Calculated properties

Fe2CoNi [P4/mmm], under biaxial strain of -1% in the (001) plane by r²SCAN => net magnetic moment μ 2.21 Bohr magnetons per atom
MgZn2O3 [P3m1] by GW (G0W0 from PBEsol) => calculated lowest direct band-gap energy E_dir 2.751 eV [experimental value: MgZn2O3 (alloy, P63mc): band gap 3.99 eV (film, optical transmission)]
TaMo3N4 [P-3m1] by PET-OMat-S (machine-learned potential) => lowest zone-center optical phonon frequency (negative if imaginary) 98.39 cm-1
SnCdO2 [P4mm] by HSE06@PBE => calculated lowest direct band-gap energy E_dir 1.458 eV
TaVS2Se2, sheet, on the lattice of TaNbS2Se2 by WC => vacuum work function 5.13 eV
ordered Ge0.25Si0.75O2 [C2/m] by PBE+D3(BJ) => electron effective mass 0.45 mₑ
Ta3Ga [Cmmm] by PET-OMat-S (machine-learned potential) => volume per atom 17.6 Å^3/atom
KNbSe2 [P63/mmc], -3% biaxial strain parallel to (0001), zero out-of-plane strain by PBEsol => calculated VBM–CBM gap 0.86 eV
MgZn5O6 [C222], uniaxially strained by -3% along [001] by rigid-ion Morse (force field) => volume per atom 11.7 Å^3/atom
Cd3PBi [Cmme], at 0.5 GPa by PBEsol (remark: doubtful) => density of states N(E) averaged over approximately EF ± 0.2 eV 0.334 states/eV per atom
In2GaAl3N6 [P3m1], at a pressure of 2.5 GPa by HSE06@PBE => calculated VBM–CBM gap 2.15 eV
Cu2ZnSnS3Se [P1] by WC (remark: doubtful: the gap is so narrow that the bands may be crossed or inverted) => calculated VBM–CBM gap 0.05 eV
tetragonal CaWO4, under biaxial strain of -3% in the (001) plane by PBE => mh* (harmonic average over directions) 2.112 mₑ, E_strained − E_unstrained 13.61 meV/atom, avg. in-plane stress (+ = tension) -5.441 GPa
KBr [Pm-3m] by PBEsol => theoretical density 3.279 g/cc, ⟨dNN⟩ 3.395 angstrom, cell parameter a 3.921 angstrom, minimum distance from K to any other atom 3.395 angstrom [experimental value: KBr (NaCl type, Fm-3m): density 2.75 g/cm³ (293 K, X-ray)]
AgCuAl2 [P2/m], under biaxial strain of +2.4% in the (001) plane by rev-vdW-DF2 (remark: doubtful) => Fermi-level density of states 0.297 states/eV per atom
Ti7V [P-6m2], +2% biaxial strain in the (0001) plane, other dimensions held by PBEsol (remark: doubtful) => E_strained − E_unstrained 8.017 meV/atom